Simulation summary

According to r2SCAN+rVV10, monoclinic BaBi2O4 (C2/m) has an energy of formation of -1.9 eV per atom.
At the r2SCAN level, triclinic YAlBr6 (P-1) shows an energy of formation of -1.7 eV per atom.
According to r2SCAN+rVV10, trigonal Bi14SnTcAs8S12 (P3m1) has an energy of formation of -0.2 eV per atom.
According to HSEsol, monoclinic K5AgPb3I12 (Pm) has an energy of formation of -1.1 eV per atom.
According to r2SCAN, triclinic SnTa2O6 (P-1) has an energy of formation of -2.7 eV per atom.
At the r2SCAN level, Sr6Bi2Se3 (C2/m) shows an energy of formation of -1.7 eV per atom.
At the r2SCAN level, rhombohedral Zr4Tl2AlN2 (R3m) shows an energy of formation of -0.9 eV per atom.
At the r2SCAN level, monoclinic K2MnPt9Si5 (C2) shows an energy of formation of -0.7 eV per atom.
At the r2SCAN level, orthorhombic Y3NbO7 (Imma) shows an energy of formation of -3.6 eV per atom.
In the lab, ZrO2 (monoclinic, P21/c) shows a formation enthalpy of -261.5 kcal/mol (298 K). At the r2SCAN level, cubic zirconium oxide shows an energy of formation of -3.7 eV per atom.
According to r2SCAN, monoclinic Tl4Sr5O7 (P21/m) has an energy of formation of -2.1 eV per atom.
At the r2SCANh level, triclinic PbLu15W7TcO48 (P1) shows an energy of formation of -3.1 eV per atom.
At the r2SCAN level, orthorhombic Re2AlB2 (Cmmm) shows an energy of formation of -0.3 eV per atom.
According to HSEsol, Mg16Cd7GeSe8S16 (Pm) has an energy of formation of -1.2 eV per atom.
When InP (F-43m) is measured, the formation enthalpy is -88.7 kJ/mol (298 K). At the PBEsol level, tetragonal indium(III) phosphide (P42/mnm) shows an energy of formation of -0.1 eV per atom.
At the r2SCAN level, cubic Hf20Nb6N27 (Fm-3m) shows an energy of formation of -1.8 eV per atom.
According to r2SCAN+D4, trigonal Th2SiTe2 (P-3m1) has an energy of formation of -1.1 eV per atom.
According to r2SCAN+rVV10, KSrCa3Co8GaGe7 (I4mm) has an energy of formation of -0.3 eV per atom.
At the r2SCAN level, tetragonal YZr2N5 (P4/mmm) shows an energy of formation of -1.3 eV per atom.
According to r2SCAN, cubic NiAlGe (F-43m) has an energy of formation of -0.4 eV per atom.
According to r2SCAN, tetragonal HfZrFe4Si2 (P4/mmm) has an energy of formation of -0.3 eV per atom.
At the r2SCAN level, tetragonal SrCaEr6Ir14Si14 (P4mm) shows an energy of formation of -1.1 eV per atom.
At the r2SCAN level, tetragonal Li2Ir2B (P4/mbm) shows an energy of formation of -0.4 eV per atom.
At the r2SCAN level, orthorhombic TiFeSb (Pnma) shows an energy of formation of -0.3 eV per atom.
According to r2SCAN, cubic nickel cobalt sulphide (Fd-3m) has an energy of formation of -0.5 eV per atom.
According to r2SCAN, tetragonal Cu11As (P4/mmm) has an energy of formation of 0.0 eV per atom.
At the HSE06 level, rhombohedral Tl2TiF6 (R-3m) shows an energy of formation of -2.9 eV per atom.
Experimentally, Sb2Te3 (R-3m) has a formation enthalpy of -58.9 kJ/mol (at 298 K, by electromotive force measurements). At the r2SCAN+D4 level, orthorhombic antimony tritelluride (Pmma) shows an energy of formation of -0.1 eV per atom.
At the r2SCAN+U level, monoclinic La8Ni3CoO16 (C2/m) shows an energy of formation of -3.0 eV per atom.
At the r2SCAN level, CsHfVO5 (Pna21) shows an energy of formation of -3.0 eV per atom.
At the r2SCAN+rVV10 level, tetragonal Si2TeSe3 (P42nm) shows an energy of formation of -0.3 eV per atom.
At the r2SCAN level, Ga14RuSiN16 (Cm) shows an energy of formation of -0.5 eV per atom.